DFT results

At the r²SCAN level, Cs$_{20}$ReAs$_3$S$_{16}$F$_8$ [Amm2] shows an average volume per atom of 36.5 Å³ per atom.
At the HSE level, Al$_2$SiCN$_2$ [Cmc2$_1$] shows an average volume per atom of 10.4 Å³ per atom.
At the r²SCAN level, Ta$_3$Nb$_4$N$_8$ [P-6m2] shows an average volume per atom of 10.7 Å³ per atom.
At the r2SCAN+D4 level, β-GaSe [P63/mmc] shows an average volume per atom of 24.7 Å³ per atom. In experiments on GaSe (P63/mmc), the volume is 24.24 Å³/atom (diffraction).
According to r²SCAN, Na$_2$LiAgO$_2$ [Ibam] has an average volume per atom of 13.2 Å³ per atom.
At the r²SCAN level, YNiF$_5$ [C2/c] shows an average volume per atom of 14.2 Å³ per atom.
At the r²SCAN level, Ni3In3Ga4 [Im-3m] shows an average volume per atom of 16.6 Å³ per atom.
According to r²SCAN, CsCo$_{20}$As$_6$ [Cm] has an average volume per atom of 15.8 Å³ per atom.
According to optB86b-vdW, Bi$_5$InO$_6$(NO$_3$)$_4$F$_2$ [P2] has an average volume per atom of 13.0 Å³ per atom.
According to r²SCAN, LiSrYMg$_3$N$_4$ [Pc] has an average volume per atom of 13.2 Å³ per atom.
According to r²SCAN, LiBa$_3$SbO$_6$ [R-3c] has an average volume per atom of 16.1 Å³ per atom.
According to HSEsol, TcSn$_{15}$Ge$_{31}$Si$_{16}$O [P1] has an average volume per atom of 23.6 Å³ per atom.
According to r²SCAN, K$_5$Tl(CN$_2$)$_3$ [P1] has an average volume per atom of 18.3 Å³ per atom.
According to r2SCAN+rVV10, GaMoTe2S [R3m] has an average volume per atom of 24.2 Å³ per atom.
At the r²SCAN level, Li$_2$BeSiC$_2$ [I-42d] shows an average volume per atom of 8.3 Å³ per atom.
According to PBE0, Ba4O(O2)3 [P4mm] has an average volume per atom of 17.8 Å³ per atom.
At the r²SCAN level, Ru$_3$IrZnGa$_3$ [R-3m] shows an average volume per atom of 13.5 Å³ per atom.
According to r²SCAN, Sr3PbAl2Sb2O12 [Pn-3m] has an average volume per atom of 11.8 Å³ per atom.
At the r2SCAN+rVV10 level, K2TaNbTe4 [P-6m2] shows an average volume per atom of 27.8 Å³ per atom.
At the r²SCAN level, W$_{16}$C$_{16}$H [Fmm2] (spin polarization neglected) shows an average volume per atom of 10.2 Å³ per atom.
At the r2SCAN+rVV10 level, Sc$_2$Te$_3$ [Immm] shows an average volume per atom of 30.0 Å³ per atom. In experiments on Sc2Te3 (Fddd), the volume is 29.41 Å³/atom (298 K, diffraction).
According to HSE, Lu$_6$WO$_{12}$ [R-3] has an average volume per atom of 12.9 Å³ per atom.
At the r2SCAN+rVV10 level, ordered GaTe$_{0.75}$Se$_{0.25}$ [P6$_3$/mmc] shows an average volume per atom of 28.9 Å³ per atom.
According to r²SCAN, Na$_2$USiO$_6$ [P2$_1$/m] has an average volume per atom of 14.2 Å³ per atom. Experimentally, Na2USiO6 (I41/acd) has a volume of 13.52 Å³/atom (diffraction).
According to r²SCAN, Pd5Se4 [P21/c] has an average volume per atom of 18.9 Å³ per atom.
According to r2SCAN+rVV10, Ti$_3$ON$_3$ [Pm-3m] has an average volume per atom of 10.1 Å³ per atom.
At the r²SCAN level, BeAl2SiN4 [Pna21] shows an average volume per atom of 9.4 Å³ per atom.
At the r²SCAN level, Na$_2$Li$_2$Sr$_2$CaSi$_2$N$_6$ [Cm] shows an average volume per atom of 13.6 Å³ per atom.
According to r²SCAN, BaMg$_2$Cu$_9$ [R-3m] has an average volume per atom of 15.2 Å³ per atom.
According to r²SCAN, BaSrZr$_8$Tc$_6$Bi$_2$ [Pmma] has an average volume per atom of 23.1 Å³ per atom.
According to HSE, OsSeS [P2$_1$3] has an average volume per atom of 16.0 Å³ per atom.
According to r²SCAN, Nb$_6$Co$_3$NiSi$_2$ [R-3m] has an average volume per atom of 14.4 Å³ per atom.